Simulation summary

At the r2SCAN level, KCaO8 in I-4c2 shows a calculated minimum direct energy gap of 1.48 eV.
As measured, LaBr3 (P63/m) has a band gap of 5.9 eV. At the HSE06 level, LaBr3 in P6_3/mmc shows a calculated minimum direct energy gap of 3.84 eV.
At the r2SCAN level, CaReO3 in Pnma shows a calculated minimum direct energy gap of 1.43 eV.
At the HSE06 level, Tm(SeO3)Br in P21/m (remark: 4f levels left out) shows a calculated minimum direct energy gap of 5.56 eV.
According to HSE06, IO2 in P2_1/c has a calculated minimum direct energy gap of 2.94 eV.
At the PBE level, BeRb2F4 in Fd-3m shows a calculated minimum direct energy gap of 5.13 eV.
At the HSE06 level, Rb2RaBr4 in I-42d shows a calculated minimum direct energy gap of 5.41 eV.
At the HSE06 level, TaAg2CsS4 in I-42m shows a calculated minimum direct energy gap of 1.75 eV.